According to N12, orthorhombic intermetallic CaYPt2 (Amm2, orthorhombic) has a density of states within about 0.2 eV of the Fermi level of 0.443 states/eV per atom and a mean Fermi velocity of 5.168 10⁵ m/s.
According to r²SCAN, an As atom occupying a S lattice site (site 3 of 3) in a sheet of thiodithiazyl dichloride (site fraction 1/15) has a computed widest gap near the Fermi level of 0.938 eV and a computed gap between filled and empty levels of 0.938 eV.
At the GW (G0W0 from HSE06) level, monoclinic SrZrGeO5 (C2/c, monoclinic) shows a computed widest gap near the Fermi level of 6.343 eV and a computed gap between filled and empty levels of 6.343 eV.
According to HSE06, a film with its surfaces parallel to the (10-10) planes of intermetallic Nb2Co3Sn (thickness ≈ 9 Å, indices referred to the ordered cell, Pt substituted for the outermost Co) has a density of states within about 0.2 eV of the Fermi level of 0.616 states/eV per atom.
At the r²SCAN level, a neutral native Mo interstitial in monoclinic molybdenum germanide Mo2Ge3 (C2/m, monoclinic) (Mo-rich environment, 30 atoms per supercell) shows a formation energy of 0.3 eV.
At the PBEsol level, a Tl atom occupying a K lattice site in perovskite potassium nickel trifluoride (Pm-3m, cubic) (site fraction 1/6) shows a net spin moment of the cell of 0.001 μB and a largest spin moment on one atom of 1.508 μB.
According to PBEsol+D3, a film with its surfaces parallel to the (100) planes of beryllium zinc telluride BeZn2Te3 (thickness ≈ 8 Å, indexed as {110} in the underlying cubic cell, O substituted for the outermost Te) has an ionization energy of 6.2 eV.
At the HSE06 level, YZr2Zn (P4mm) shows a density of states within about 0.2 eV of the Fermi level of 0.791 states/eV per atom and a mean Fermi velocity of 2.482 10⁵ m/s.
At the TM level, the (010) monoclinic Ca2N2S surface (C2/c, monoclinic) (3.9 Å thick) shows an ionization energy of 3.0 eV.
At the HSE06 level, rhombohedral ordered Mg0.4Cd0.6Se0.2Te0.8 (R3m, rhombohedral) shows a formation energy of -0.8 eV per atom.
At the r²SCAN level, a neutral Nb vacancy (next to 1 C and 5 N) in tetragonal TiNbCN (P4mm, tetragonal) (calculated in a cell of 32 atoms) shows a density of states within about 0.4 eV of the Fermi level of 0.346 states/eV per atom.
According to LDA, monoclinic ordered CdSe0.375S0.125Te0.5 (Pm, monoclinic) (remark: doubtful: it includes the strain energy of another functional's geometry) has an energy of mixing from Cd2SeTe and Cd2STe in the R3m structure of 0.510 meV/atom.
At the SOGGA level, a Lu atom occupying a Ba lattice site (8-fold site) in monoclinic barium orthotitanate (P21/c, monoclinic) (site fraction 1/8) (remark: doubtful: it includes the strain energy of another functional's geometry) shows a substitution energy of 0.5 eV.
At the r2SCAN+rVV10 level, a sheet of GeSe (R-3m) (4 layers) shows a hole mass (harmonic mean over directions) of 0.424 m_e.
At the MACE-MPA-0 (machine-learned potential) level, a W atom occupying a Ta lattice site in orthorhombic tantalum iridium silicide TaIrSi (Pnma, orthorhombic) (site fraction 1/8) shows a substitution energy of 1.3 eV.
According to r2SCAN+D3(BJ), orthorhombic ZnTeMoO6 (P21212, orthorhombic) has a lattice constant a of 5.019 Å, a lattice constant b of 5.246 Å and a lattice constant c of 8.836 Å. Measurements on it find a = 5.044, b = 5.264, c = 8.919 Å (293 K, diffraction, on the paper's own axes).
At the rVV10 level, a freestanding sheet of monoclinic MoReS3Te (Pm, monoclinic) (3L) (remark: doubtful: the cells may differ in a second way, such as a distortion that only some of them made, so their differences needn't come from the stated change) shows a density of states within about 0.2 eV of the Fermi level of 0.629 states/eV per atom.
According to r²SCAN, the (010) monoclinic intermetallic Fe2PtNi4 surface (Cm, monoclinic) (3.9 Å thick) has a work function of 4.4 eV.
According to HSE06, the (11-20) hexagonal ordered Nb2CSi0.5Ge0.5 surface (P-6m2, hexagonal) (4.8 Å thick) (remark: doubtful: it includes the strain energy of another functional's geometry) has a surface energy of 2.5 J/m².
According to r2SCAN+rVV10, monoclinic ordered PtSSe0.5Te0.5 (Cm, monoclinic) has a lattice constant a of 12.41 Å, a lattice constant b of 3.710 Å and a lattice constant c of 12.51 Å.
According to r²SCAN, a N atom occupying a S lattice site in cubic manganese nickel sulfide MnNi3S4 (P-43m, cubic) (site fraction 1/16) has a substitution energy of 1.8 eV.
According to r²SCAN, In substituting for Pb (site 1 of 2) in Pb3O4 (Pbam) (1 in 12) has a substitution energy of -0.8 eV.
At the r2SCAN+SOC level, the (11-20) surface of La3Bi2S (P-3m1) (6.7 Å film) shows a work function of 3.2 eV.
According to HSE06, the (110) tetragonal titanium ruthenium silicide TiRu5Si4 surface (P4/mmm, tetragonal) (4.2 Å thick) has a density of states within about 0.2 eV of the Fermi level of 0.378 states/eV per atom.
According to r²SCAN, Hf2Cu2SnSiAsP (I212121) has a formation energy of -0.5 eV per atom.
According to r²SCAN, Co substituting for Ni in VNi (P4/nmm) (1 in 16) has a density of states within about 0.4 eV of the Fermi level of 0.847 states/eV per atom.
According to PBEsol, the (001) orthorhombic intermetallic Ta5W6Mo surface (Immm, orthorhombic) (20.3 Å thick) has a density of states within about 0.2 eV of the Fermi level of 0.646 states/eV per atom.
At the PET-OMAD-S (machine-learned potential) level, tetragonal BeZnSnGeP4 (I-4, tetragonal) shows a bulk modulus of 78 GPa.
According to PBEsol, a film with its surfaces parallel to the (10-10) planes of intermetallic Ca2Cu3 (roughly 11 Å in thickness, outermost Ca sites occupied by Li) has a mean distance to the nearest neighbour of 2.506 Å, a height between the outermost atoms of 9.273 Å and a distance from a replaced site to the nearest atom of the rest of the film of 2.476 Å.
At the PET-OMat-S (machine-learned potential) level, the (010) surface of SrN6 (Fddd) (5.7 Å film) shows a surface energy of 0.2 J/m².
At the AM05 level, the (110) orthorhombic intermetallic Au8Ag3In2 surface (Cmmm, orthorhombic) (21.0 Å thick) shows a density of states within about 0.2 eV of the Fermi level of 0.288 states/eV per atom.
According to PET-OMat-S (machine-learned potential), hexagonal intermetallic Sc2FeCo3 (P63/mmc, hexagonal) has a lowest optical phonon at the zone centre (negative if imaginary) of 100.5 cm⁻¹.